Calculated properties

cubic RbBH4 [F-43m]
functional: B3LYP
effective isotropic shear modulus μ: 6.81 GPa
aggregate Young's modulus: 17.1 GPa
isotropic Poisson's ratio: 0.252
elastic stiffness c11: 25.1 GPa
elastic stiffness c12: 4.7 GPa
elastic stiffness c13: 4.7 GPa

brucite Mg(OH)2
functional: BLYP
effective isotropic shear modulus μ: 23.7 GPa
aggregate Young's modulus: 55.9 GPa
isotropic Poisson's ratio: 0.178
elastic stiffness c11: 138 GPa
elastic stiffness c12: 38.4 GPa
elastic stiffness c13: 3.9 GPa
experiment: shear modulus 35.8 GPa (Brillouin elastic constants), C11 156.7 GPa (brucite, trigonal, single crystal, 300 K, Brillouin scattering), C12 44.4 GPa (brucite (CdI2-type, trigonal), single crystal, 300 K, Brillouin spectroscopy), C13 12 GPa (brucite, trigonal, single crystal, 300 K, Brillouin scattering)

strontianite (SrCO3) [Pnma]
functional: rVV10
effective isotropic shear modulus μ: 31.5 GPa
aggregate Young's modulus: 81.4 GPa
isotropic Poisson's ratio: 0.292
elastic stiffness c11: 77.1 GPa
elastic stiffness c12: 35.6 GPa
elastic stiffness c13: 45.3 GPa
experiment: shear modulus 31 GPa (Brillouin scattering)

diaspore (AlO(OH)) [Pnma]
functional: DFT (r2SCAN)
effective isotropic shear modulus μ: 121 GPa
aggregate Young's modulus: 289 GPa
isotropic Poisson's ratio: 0.189
elastic stiffness c11: 343 GPa
elastic stiffness c12: 95.3 GPa
elastic stiffness c13: 70.8 GPa
experiment: shear modulus 117.2 GPa (by Brillouin spectroscopy, on a single crystal)

cubic Hf3N4 [I-43d]
functional: BLYP
effective isotropic shear modulus μ: 45.8 GPa
aggregate Young's modulus: 123 GPa
isotropic Poisson's ratio: 0.340
elastic stiffness c11: 222 GPa
elastic stiffness c12: 80.6 GPa
elastic stiffness c13: 80.6 GPa

zircon ErVO4
functional: DFT (PBE)
effective isotropic shear modulus μ: 51.9 GPa
aggregate Young's modulus: 138 GPa
isotropic Poisson's ratio: 0.328
elastic stiffness c11: 239 GPa
elastic stiffness c12: 48.2 GPa
elastic stiffness c13: 85.4 GPa
experiment: C11 256.6 GPa (Brillouin scattering), C12 53 GPa (Brillouin scattering), C13 79 GPa (Brillouin scattering)

hcp Co
functional: OFR2
effective isotropic shear modulus μ: 112 GPa
aggregate Young's modulus: 291 GPa
isotropic Poisson's ratio: 0.302
elastic stiffness c11: 399 GPa
elastic stiffness c12: 205 GPa
elastic stiffness c13: 134 GPa
experiment: shear modulus 76.8 GPa (single crystal, Voigt-Reuss average of measured single-crystal constants), Young's modulus 210 GPa (298 K), Poisson's ratio 0.32 (α (hexagonal)), C11 306.3 GPa (hexagonal, single crystal, 298 K), C12 165 GPa (single crystal, 298 K), C13 103 GPa (hcp)

Cs2W3O9(TeO3) [P63]
functional: vdW-DF-cx
effective isotropic shear modulus μ: 32.4 GPa
aggregate Young's modulus: 81.7 GPa
isotropic Poisson's ratio: 0.263
elastic stiffness c11: 163 GPa
elastic stiffness c12: 60.3 GPa
elastic stiffness c13: 29.7 GPa

chalcopyrite CdGeAs2 [I-42d]
functional: SCAN
effective isotropic shear modulus μ: 31.2 GPa
aggregate Young's modulus: 80.2 GPa
isotropic Poisson's ratio: 0.284
elastic stiffness c11: 93.0 GPa
elastic stiffness c12: 46.6 GPa
elastic stiffness c13: 49.1 GPa
experiment: shear modulus 28 GPa, Young's modulus 74 GPa, Poisson's ratio 0.32, C11 94.5 GPa (tetragonal, single crystal, 298 K), C12 59.6 GPa (tetragonal, single crystal, 298 K), C13 59.6 GPa (single crystal)

tetragonal TlInSe2 [I4/mcm]
functional: vdW-DF2
effective isotropic shear modulus μ: 9.56 GPa
aggregate Young's modulus: 25.1 GPa
isotropic Poisson's ratio: 0.311
elastic stiffness c11: 32.8 GPa
elastic stiffness c12: 15.3 GPa
elastic stiffness c13: 11.7 GPa
experiment: C11 42.11 GPa (single crystal, ultrasonic pulse-echo overlap), C12 12.59 GPa (single crystal, ultrasonic pulse-echo overlap), C13 8.93 GPa (single crystal, ultrasonic pulse-echo overlap)

zircon GdVO4
functional: B3LYP
effective isotropic shear modulus μ: 48.8 GPa
aggregate Young's modulus: 130 GPa
isotropic Poisson's ratio: 0.328
elastic stiffness c11: 223 GPa
elastic stiffness c12: 40.2 GPa
elastic stiffness c13: 81.9 GPa

hcp Gd
functional: B3LYP
effective isotropic shear modulus μ: 25.6 GPa
aggregate Young's modulus: 62.6 GPa
isotropic Poisson's ratio: 0.223
elastic stiffness c11: 74.6 GPa
elastic stiffness c12: 24.7 GPa
elastic stiffness c13: 17.4 GPa
experiment: shear modulus 22.3 GPa, Young's modulus 54.8 GPa (hcp, 298 K), Poisson's ratio 0.259 (α, 298 K), C11 67.8 GPa (single crystal), C12 25.6 GPa (hexagonal, single crystal, 298 K), C13 21.32 GPa (hexagonal, single crystal, 298 K)

cubic perovskite KMnF3
functional: vdW-DF3-opt2
effective isotropic shear modulus μ: 29.3 GPa
aggregate Young's modulus: 76.9 GPa
isotropic Poisson's ratio: 0.313
elastic stiffness c11: 120 GPa
elastic stiffness c12: 42.8 GPa
elastic stiffness c13: 42.8 GPa
experiment: shear modulus 32.5 GPa (VRH average of elastic constants of Aleksandrov et al.), Poisson's ratio 0.294 (perovskite, single crystal, 298 K, Hill average of single-crystal constants, ultrasonic pulse), C11 114.6 GPa (perovskite, single crystal, 298 K, Brillouin light scattering), C12 39.7 GPa (perovskite, 293 K, sound velocity)

NiSO4·H2O [C2/c]
functional: optB88-vdW
effective isotropic shear modulus μ: 32.8 GPa
aggregate Young's modulus: 85.1 GPa
isotropic Poisson's ratio: 0.298
elastic stiffness c11: 169 GPa
elastic stiffness c12: 70.3 GPa
elastic stiffness c13: 43.4 GPa

La2Zr2O7 [Fd-3m]
functional: DFT (PBEsol)
effective isotropic shear modulus μ: 87.7 GPa
aggregate Young's modulus: 224 GPa
isotropic Poisson's ratio: 0.279
elastic stiffness c11: 279 GPa
elastic stiffness c12: 114 GPa
elastic stiffness c13: 114 GPa
experiment: shear modulus 94.2 GPa (pyrochlore, ceramic, 298 K, fully dense value, ultrasonic pulse-echo), Young's modulus 239 GPa (powder), Poisson's ratio 0.268 (pyrochlore, 298 K, ultrasonic pulse-echo)

Ca2CuO3 [Immm]
functional: vdW-DF2
effective isotropic shear modulus μ: 56.0 GPa
aggregate Young's modulus: 143 GPa
isotropic Poisson's ratio: 0.274
elastic stiffness c11: 170 GPa
elastic stiffness c12: 27.8 GPa
elastic stiffness c13: 41.2 GPa